DFT results

## InGa3Al2N6 (Cm)
PBE results
volume: 12.0 Å³ per atom

## tetragonal BaBiS₂F (P4/nmm)
PBE+D3(BJ) results
volume: 24.4 Å³ per atom

## GeSi3O8 (P-4), +3% uniaxial strain along [100]
PET-OMAD-S (machine-learned potential) results
volume: 15.8 Å³ per atom

## rhombohedral BaGeCO (R3m)
PBEsol results
volume: 19.6 Å³ per atom

## trigonal BaAlGeH (P3m1), -2.25% uniaxial strain parallel to [0001]
CHGNet 0.3.0 (machine-learned potential) results
volume: 21.7 Å³ per atom
experiment: unstrained BaAlGeH (P3m1): volume 21.32 Å³/atom (300 K, diffraction)

## Si3Ge5 (Pm)
GFN1-xTB (tight binding) results
volume: 23.4 Å³ per atom

## orthorhombic ordered Mg₀.₇₅Zn₀.₂₅O (Imm2), -2% uniaxial strain parallel to [100]
rigid-ion Morse (force field) results
volume: 11.1 Å³ per atom

## monoclinic InGa₅Te₆ (Cm)
r2SCAN+D3(BJ) results
volume: 31.3 Å³ per atom

## tetragonal Ba₃HfSn₂O₉ (P4/mmm)
r2SCAN results
volume: 14.2 Å³ per atom

## cubic GeTe (Fm-3m), -1.5% biaxial strain in the (001) plane
PBEsol results
volume: 25.0 Å³ per atom
experiment: unstrained GeTe (Fm-3m): volume 27.27 Å³/atom (diffraction)

## D022 TiAl₃
r2SCAN results
volume: 15.6 Å³ per atom

## orthorhombic RbCaI₃ (Pnma)
PBEsol results
volume: 40.3 Å³ per atom

## orthorhombic InGaAsSb (Pmm2), biaxial ε∥ = -2.4%, (001) plane
PBE results
volume: 29.1 Å³ per atom

## LiCuIn2Se4 (I-4)
PET-OMAD-S (machine-learned potential) results
volume: 24.8 Å³ per atom

## tetragonal Nb₄N₅ (I4/m), biaxial ε∥ = -4.5%, (100) plane
PBE results
volume: 10.6 Å³ per atom
experiment: unstrained Nb4N5 (I4/m): volume 11.28 Å³/atom (diffraction)

## cubic Cu₄Sn₄AsP₃ (P4̄3m)
MACE-MPA-0 (machine-learned potential) results
volume: 21.5 Å³ per atom

## tetragonal Fe₉Co₅Ni₂ (P4/mmm), -3.6% uniaxial strain parallel to [100]
PBEsol results
volume: 10.9 Å³ per atom

## Ti3P-type Ta₃Si, +0.8% uniaxial strain parallel to [001]
r2SCAN results
volume: 16.8 Å³ per atom

## hexagonal Pd₂Ge (P6₃/mmc), at 2.5 gigapascals
PBEsol results
volume: 14.4 Å³ per atom

## monoclinic ZnSiO₃ (Cm), +2% uniaxial strain parallel to [001]
rigid-ion Morse (force field) results
volume: 10.1 Å³ per atom
experiment: unstrained ZnSiO3 (C2/c): volume 11.05 Å³/atom (diffraction)

## Mg14GaSb (P-6m2)
MACE-MPA-0 (machine-learned potential) results
volume: 22.5 Å³ per atom

## bcc Ca
r2SCAN results
volume: 43.3 Å³ per atom
experiment: Ca (Fm-3m): volume 43.63 Å³/atom (299 K, diffraction)

## rhombohedral CuBiF₄ (R3̄m)
PBE results
volume: 14.8 Å³ per atom

## orthorhombic BaSrZr₂O₆ (Amm2), biaxial ε∥ = +1.5%, (010) plane
rigid-ion Morse (force field) results
remark: doubtful
volume: 14.9 Å³ per atom

## lime (CaO), at 6 gigapascals
PET-OMat-S (machine-learned potential) results
volume: 13.5 Å³ per atom
experiment: CaO (Fm-3m) at ambient pressure: volume 13.91 Å³/atom (diffraction)

## orthorhombic CdGe₂CuO₄ (Pmm2), at 6 gigapascals
PBE+D3(BJ) results
volume: 11.8 Å³ per atom

## cubic Li₂CdGe (Fm3̄m)
PET-OMat-S (machine-learned potential) results
volume: 16.6 Å³ per atom

## trigonal Ni₂NBr (P3m1), at 15 gigapascals
PBEsol results
volume: 12.4 Å³ per atom

## tetragonal Mn (I4/mmm)
PBEsol results
volume: 10.6 Å³ per atom
experiment: Mn (I-43m): volume 12.20 Å³/atom (diffraction)

## rock-salt InN
revPBE results
volume: 13.2 Å³ per atom
experiment: InN (P63mc): volume 15.39 Å³/atom (diffraction)

## tetragonal CaMnBi₂ (P4/nmm)
PW91 results
remark: not the ground state
volume: 27.7 Å³ per atom
experiment: volume 28.05 Å³/atom (diffraction)

## 1T-PtSe₂ (P3̄m1), +2% uniaxial strain parallel to [0001]
PBE+D3(BJ) results
volume: 20.1 Å³ per atom
experiment: unstrained PtSe2 (P-3m1): volume 20.18 Å³/atom (diffraction)